Simulation summary

Within SOGGA11, orthorhombic VTiB$_2$ (Amm2) (at 10 GPa) is found to have a N(E) within ~0.2 eV of E$_F$ of 0.474 states/eV per atom and a Fermi velocity averaged over the Fermi surface of 3.586 10⁵ m/s.

Within r²SCAN+rVV10, cubic YPt$_4$In (F$\bar{4}$3m) is found to have a N(E) within ~0.2 eV of E$_F$ of 0.538 states/eV per atom.

triclinic CsMgBeCl$_5$ (P1) was studied in GGA-PBEsol (remark: doubtful), where its reciprocal of the direction-averaged inverse hole effective mass equals 2.470 m_0.

triclinic KGaGeSeS$_3$ (P1) was studied in r²SCAN (remark: without LO-TO splitting), where its top zone-centre optical mode equals 384 cm-1.

Experimentally, Na3PS4 (P-421c) has a band gap of 4.05 eV (powder, UV-vis diffuse reflectance). Within HSEsol, Na3PS4 (Pmn21) is found to have a calculated lowest direct bandgap of 3.916 eV.

Within LDA, rhombohedral HgCd$_4$SeTe$_4$ (R3m) (+1.5% biaxial strain in the (0001) plane) is found to have an E$_{strained}$ − E$_{unstrained}$ of 3.534 meV/atom and an average in-plane stress (σ$_{xx}$ + σ$_{yy}$)/2 (tensile > 0) of 1.156 GPa.

monoclinic Cs$_2$MgPbSe$_2$S$_2$ (C2) was studied in r²SCAN, where its calculated band-gap energy equals 1.63 eV.

Within BEEF-vdW, tetragonal HfTi$_2$Pt$_4$As$_4$ (I$\bar{4}$2m) is found to have an electron effective mass of 0.38 m_0.